Crystal & Space group & System & Method & Result & measured \\
\hline
MnBe2P2 & I-42d & - & r2SCAN+rVV10 & largest atomic moment 3.33 μB; magnetisation 0.00 T; lead of parallel spins over the best other order -539.9 meV per magnetic atom & - \\
KMn2SbO & I4mm & - & DFT-r2SCAN & computed band gap 0.00 eV & - \\
Sn$_{5}$Rh$_{9}$Fe$_{6}$ & I-4 & - & DFT-PBE & density 10.19 g/cm³; energy above competing phases 24 meV/atom; cohesive energy 5.09 eV/atom; states at Fermi level 0.43 per eV per atom & - \\
ZnInON & Pmn21 & - & DFT-r2SCAN & density 6.33 g/cm³; energy above competing phases 51 meV/atom; cohesive energy 3.69 eV/atom & - \\
ScY$_{2}$P$_{3}$ & P-3m1 & - & DFT-PBE & energy of formation -1.60 eV per atom & - \\
InYF$_{6}$ & R-3 & - & DFT-r2SCAN & net moment 0.00 μB per atom & - \\
ScTlRb$_{2}$Cl$_{6}$ & Fm-3m & non-spin-polarized & r2SCAN+rVV10 & volume 32.3 Å³ per atom & - \\
MnNiF$_{4}$ & Pmc2$_{1}$ & - & r2SCAN+U & largest atomic moment 4.24 μB; magnetisation 0.46 T; lead of parallel spins over the best other order -14.4 meV per magnetic atom & - \\
RuFe$_{3}$Cs$_{4}$O$_{8}$ & P-4 & - & DFT-r2SCAN & net moment 0.00 μB per atom & - \\
γ′-Fe4N & Pm-3m & - & DFT-r2SCAN & volume 10.9 Å³ per atom & Fe4N (P-43m): volume = 10.89 Å³/atom (diffraction) \\
Pt$_{2}$CsSe$_{2}$ & R-3m & - & HSEsol & volume 28.6 Å³ per atom & - \\
PdLi$_{2}$F$_{5}$ & Cc & - & DFT-r2SCAN & net moment 0.00 μB per atom & - \\
CsCuMgSe2 & I-4m2 & - & DFT-PBE & density 4.64 g/cm³; cohesive energy 3.16 eV/atom & - \\
rock-salt EuS & - & - & DFT-r2SCAN & largest atomic moment 6.79 μB; magnetisation 1.61 T; size of the spin polarisation at Fermi level 87 %; lead of parallel spins over the best other order 27 meV per magnetic atom & saturation magnetisation = 1.558 T (0 K) \\
LiBa2OsO6 & Fm-3m & - & DFT-r2SCAN & energy to give off O2 4.19 eV per molecule; mass that the first step gives off as O2 2.3 % & - \\
CsGaCl4 & P4/nbm & - & DFT-PBE & net moment 0.00 μB per atom & - \\